First-principles data

Ba2FO3Sc [P4/nmm] by DFT-PBE => volume 17.1 Å³/atom
Fe2O5Sr2 [Cmmm] by hybrid DFT (HSE06) => volume 12.9 Å³/atom [lab value: Fe2O5Sr2 (Ima2): volume 13.57 Å³/atom (diffraction)]